Calculated properties

When sodium lutetium chloride (Na3LuCl6) (space group R3) is calculated with HSE06, the lattice constant a is 6.962 Å, the lattice constant c is 18.73 Å, the density is 2.893 g/cm³ and the mean distance to the nearest neighbour is 2.656 Å.

When D019 MoCo3 (space group P63/mmc) is calculated with r²SCAN, the lattice constant a is 5.049 Å, the lattice constant c is 4.116 Å, the density is 9.967 g/cm³ and the mean distance to the nearest neighbour is 2.482 Å. In the lab, it shows a = 5.125, c = 4.113 Å (quoted from experiment).

When Cd4OS3 (space group Pmn2_1) (ε_[100] = -3%, uniaxial) is calculated with HSE06, the lattice constant a is 7.820 Å, the lattice constant b is 7.077 Å, the lattice constant c is 6.578 Å, the density is 5.126 g/cm³, the mean distance to the nearest neighbour is 2.335 Å and the shortest distance from O to its first shell of neighbours is 2.211 Å.

When tungsten gallium phosphide (WGaP) (space group C2) ((001) biaxial strain, ε = +3%) is calculated with r²SCAN, the lattice constant a is 4.700 Å, the lattice constant b is 9.134 Å, the lattice constant c is 6.314 Å, the density is 10.47 g/cm³, the mean distance to the nearest neighbour is 2.478 Å and the shortest distance from P to its first shell of neighbours is 2.421 Å.

We ran r²SCAN on intermetallic TiWPt2Al4 (space group Pmm2) ((001) biaxial strain, ε = -1%) and found that its lattice constant a is 3.825 Å, its lattice constant b is 3.976 Å, its lattice constant c is 7.882 Å, its density is 10.11 g/cm³, its mean distance to the nearest neighbour is 2.653 Å and its shortest distance from Pt to its first shell of neighbours is 2.609 Å.

When La2FeAlSe6 (space group Fm-3m) is calculated with r²SCAN, the lattice constant a is 9.843 Å, the density is 5.812 g/cm³ and the mean distance to the nearest neighbour is 2.657 Å.

When rock-salt barium sulfide is calculated with r²SCAN, the lattice constant a is 6.425 Å, the density is 4.242 g/cm³ and the mean distance to the nearest neighbour is 3.213 Å. Experimentally, BaS (Fm-3m) has a = 6.39 Å (rock salt) and a density of 4.25 g/cm³ (cubic, 298 K).

When chalcopyrite silver indium sulfide (space group I-42d) (ε_[110] = -1.5%, uniaxial) is calculated with HSE06, the lattice constant a is 5.864 Å, the lattice constant c is 11.48 Å, the density is 4.826 g/cm³, the mean distance to the nearest neighbour is 2.497 Å, the shortest distance from S to its first shell of neighbours is 2.473 Å and the longest distance from S to its first shell of neighbours is 2.572 Å. Experiment gives unstrained AgInS2 (chalcopyrite, I-42d) a density of 4.97 g/cm³. Experiment gives unstrained AgInS2 (chalcopyrite, L.T., I-42d) a = 5.828, c = 11.19 Å (298 K).

We ran HSE06 on La2Zr2O7 (space group C2/m) and found that its lattice constant a is 7.124 Å, its lattice constant b is 10.10 Å, its lattice constant c is 5.657 Å, its density is 4.758 g/cm³, its mean distance to the nearest neighbour is 2.054 Å and its β of the conventional cell is 100.9 °. Experiment gives La2Zr2O7 (pyrochlore, Fd-3m) a density of 6 g/cm³ (theoretical density from XRD lattice parameter, X-ray diffraction).

We ran r²SCAN on Ga4N3F3 (space group Cm) and found that its lattice constant a is 12.46 Å, its lattice constant b is 3.192 Å, its lattice constant c is 5.692 Å, its density is 5.629 g/cm³, its mean distance to the nearest neighbour is 1.928 Å and its β of the conventional cell is 99.88 °.

When Fe6W2SiGe3 (space group I4mm) ((001) biaxial strain, ε = -2.4%) is calculated with r²SCAN, the lattice constant a is 3.834 Å, the lattice constant c is 18.66 Å, the density is 11.49 g/cm³, the mean distance to the nearest neighbour is 2.413 Å, the shortest distance from Ge to its first shell of neighbours is 2.351 Å and the longest distance from Ge to its first shell of neighbours is 2.440 Å.

When intermetallic CoAuAgIn (space group I-4m2) (at 6 gigapascals) is calculated with PBEsol, the lattice constant a is 4.500 Å, the lattice constant c is 6.086 Å, the density is 12.90 g/cm³ and the mean distance to the nearest neighbour is 2.716 Å.

When molybdenum tetrabromide (MoBr4) (space group C2/m) (ε_[001] = -0.8%, uniaxial) is calculated with r²SCAN+rVV10, the lattice constant a is 12.19 Å, the lattice constant b is 6.930 Å, the lattice constant c is 8.538 Å, the density is 5.094 g/cm³, the mean distance to the nearest neighbour is 2.505 Å and the shortest distance from Br to its first shell of neighbours is 2.458 Å.

We ran r²SCAN on intermetallic Ta3Mo5 (space group Imm2) and found that its lattice constant a is 3.204 Å, its lattice constant b is 4.522 Å, its lattice constant c is 18.16 Å, its density is 12.91 g/cm³, its mean distance to the nearest neighbour is 2.738 Å and its shortest distance from Ta to its first shell of neighbours is 2.723 Å.

We ran PBEsol on CaNi3CuB (space group P6/mmm) and found that its lattice constant a is 5.035 Å, its lattice constant c is 6.743 Å, its density is 6.516 g/cm³ and its mean distance to the nearest neighbour is 2.223 Å.

When vanadium tungsten silicide (VW2Si6) (space group Immm) is calculated with r²SCAN, the lattice constant a is 3.189 Å, the lattice constant b is 7.786 Å, the lattice constant c is 9.534 Å, the density is 8.238 g/cm³, the mean distance to the nearest neighbour is 2.563 Å and the shortest distance from Si to its first shell of neighbours is 2.538 Å.

When calcium molybdate (CaMoO4) (space group P4/nbm) is calculated with r²SCAN, the lattice constant a is 5.578 Å, the lattice constant c is 4.957 Å, the density is 4.306 g/cm³ and the mean distance to the nearest neighbour is 1.898 Å. When CaMoO4 (powellite, I41/a) is measured, the density is 4.23 g/cm³ (specific gravity of mineral).

We ran HSE06 on barium palladium sulfide (BaPdS2) (space group Cmcm) ((001) biaxial strain, ε = -1%) and found that its lattice constant a is 6.755 Å, its lattice constant b is 10.53 Å, its lattice constant c is 5.734 Å, its density is 5.015 g/cm³, its mean distance to the nearest neighbour is 2.547 Å and its shortest distance from Ba to its first shell of neighbours is 3.123 Å.

We ran PBEsol on indium aluminum phosphide (InAl3P4) (space group Amm2) and found that its lattice constant a is 3.939 Å, its lattice constant b is 7.880 Å, its lattice constant c is 11.13 Å, its density is 3.073 g/cm³, its mean distance to the nearest neighbour is 2.385 Å and its shortest distance from P to its first shell of neighbours is 2.348 Å.

When Mg2HfZrRh2Ga2 (space group P-4m2) (P-4m2 order with 67% unlike pairs) is calculated with r²SCAN, the lattice constant a is 4.575 Å, the lattice constant c is 6.513 Å, the density is 8.084 g/cm³ and the mean distance to the nearest neighbour is 2.795 Å.

We ran HSE06 on Ga5As2Sb3 (space group I-4m2) (+2.4% uniaxial strain along [110]) and found that its lattice constant a is 4.253 Å, its lattice constant c is 29.49 Å, its density is 5.381 g/cm³, its mean distance to the nearest neighbour is 2.577 Å, its shortest distance from Ga to its first shell of neighbours is 2.518 Å and its longest distance from Ga to its first shell of neighbours is 2.636 Å.

When lithium chromium sulfide (LiCrS2) (space group C2/m) (at 1.5 gigapascals) is calculated with PBEsol, the lattice constant a is 5.789 Å, the lattice constant b is 3.429 Å, the lattice constant c is 5.930 Å, the density is 3.472 g/cm³, the mean distance to the nearest neighbour is 2.409 Å and the shortest distance from Li to its first shell of neighbours is 2.524 Å. Measurements on LiCrS2 (ordered NiAs type, P-3m1) at ambient pressure find a density of 3.26 g/cm³ (X-ray density, X-ray diffraction).

We ran HSE06 on rubidium lead trichloride (RbPbCl3) (space group R-3) and found that its lattice constant a is 7.759 Å, its lattice constant c is 21.42 Å, its density is 3.561 g/cm³ and its mean distance to the nearest neighbour is 2.926 Å.

We ran PBEsol on intermetallic PrPtPdIn (space group P6_3mc) and found that its lattice constant a is 4.582 Å, its lattice constant c is 8.982 Å, its density is 11.33 g/cm³ and its mean distance to the nearest neighbour is 2.818 Å.